crystal & symmetry & case & theory & remark & result & observed \\
\hline
CuZn2InSe4 & I-42m & - & hybrid DFT (HSE06) & - & computed band gap E$_g$ 1.48 eV & - \\
HfZrN$_2$ & R$\bar{3}$m & - & DFT (PBEsol) & - & cell volume per atom 11.6 Å³ per atom & - \\
CsCl-type LaCd & Pm-3m & - & DFT (r2SCAN) & - & density 6.88 g/cm^3; formation energy with respect to competing phases -33 meV/atom; atomization energy per atom 2.87 eV/atom; density of states at the Fermi energy 0.99 per eV per atom & - \\
Mn$_3$Ni & P6$_3$/mmc & - & DFT (r2SCAN) & - & noncollinear (NCL) energy gain ΔE vs. the lowest collinear (CL) state 19.7 meV per magnetic atom; frozen-geometry noncollinear (NCL) energy gain 31.1 meV per magnetic atom; noncoplanar stabilization energy relative to the most stable coplanar or collinear spin configuration 0.0 meV per magnetic atom; stabilisation energy of the lowest-energy order found (collinear or non-collinear) with respect to the candidate's own magnetic order 19.7 meV per magnetic atom; angle between the nearest non-collinear spins 120 °; net magnetic moment per magnetic atom with unconstrained spin directions 0.00 Bohr magnetons & - \\
Ga$_{18}$O$_{19}$(AsO$_4$)$_5$(NO$_3$) & P1 & - & r2SCANh & - & cell volume per atom 11.2 Å³ per atom & - \\
Sc2BiSe & R-3m & - & DFT (r2SCAN) & - & incompressibility 73 GPa & - \\
ZrNiGe & P$\bar{6}$2m & - & DFT (r2SCAN) & - & incompressibility 155 GPa & - \\
VO(AsO$_4$) & P2$_1$/c & - & the study of doping limits (r2SCAN+rVV10, against HSE06's band edges) & - & n-type doping limit below the conduction band minimum -0.548 eV; p-type pinning energy relative to the VBM 1.68 eV & - \\
Cs2HfO3 & Cmcm & - & DFT (r2SCAN) & - & formation energy per atom -2.71 eV/atom & - \\
wolframite InTaO$_4$ & - & (010) slab & DFT (r2SCAN) & - & surface energy γ 0.97 J m⁻² & - \\
Cu$_3$Sn & P6$_3$/mmc & - & r2SCAN, harmonic & - & lowest zone-center optical phonon frequency from r2SCAN (imaginary modes shown as negative) 87 cm-1; r2SCAN wavenumber of the highest optical mode at Γ excluding the non-analytical term 221 cm-1; lowest wavenumber of the cell-doubling phonons calculated with r2SCAN (negative if imaginary) 44 cm-1; frequency of the most unstable phonon mode from r2SCAN (negative, or 0 if all modes are stable) 0 cm-1; maximum phonon frequency (r2SCAN) 221 cm-1; avg. phonon freq. (DFT, r2SCAN) 133 cm-1 & - \\
HgBeSe$_2$ & P$\bar{4}$m2 & - & DD-RSH-CAM with spin-orbit coupling & - & computed DD-RSH-CAM direct–fundamental gap difference E$_g$,dir − E$_g$ 0.00 eV & - \\
Mn$_4$Fe$_3$Al & C2/m & (111) slab & DFT (r2SCAN) & - & surface energy γ 2.07 J m⁻² & - \\
InGa$_{12}$Al$_3$N$_{16}$ & I$\bar{4}$3m & - & DFT (r2SCAN) & - & formation energy per atom -0.78 eV/atom & - \\
Cs$_2$PdAs$_2$ & Cmcm & (110) slab & DFT (r2SCAN) & - & surface energy γ 0.20 J m⁻² & - \\
Sr$_2$MnMoO$_6$ & P2$_1$/c & - & DFT (r2SCAN) & - & incompressibility 135 GPa & - \\
Ca$_5$Bi$_3$O & I4/mcm & - & DFT (r2SCAN) & - & cell volume per atom 28.6 Å³ per atom & - \\
KSnSb & P6$_3$mc & - & r2SCAN+rVV10 & - & computed band gap E$_g$ 0.58 eV & band gap = 0.54 eV (powder, diffuse reflectance) \\
Mg$_2$GeSiN$_4$ & Pc & - & DFT (r2SCAN) & - & incompressibility 174 GPa & - \\
ScIn$_2$S$_4$ & Imma & - & hybrid DFT (HSE06) & - & computed band gap E$_g$ 0.00 eV & - \\
NbMo2O6 & P42/mnm & (100) surface & DFT (PBEsol) & - & vacuum work function 5.45 eV & - \\
Hf4TaN4 & I4/m & dilute La solute & DFT (r2SCAN) & - & dilute heat of solution of La 1.86 eV; dissolution energy of lanthanum at saturation 2.10 eV; volume change per La solute atom 10.3 Å^3 & - \\
N-Nb2O5 & C2/m & interstitial Na & a hydrogen-like model (on r2SCAN's band mass) & a hydrogen-like estimate & depth of the donor charge transition level from the CBM 0.00 eV; ionization energy of the deepest defect level, measured from the nearer band edge 0.00 eV & - \\
GeSbTe$_3$ & R3m & - & r2SCAN+rVV10 & - & formation energy per atom -0.06 eV/atom & - \\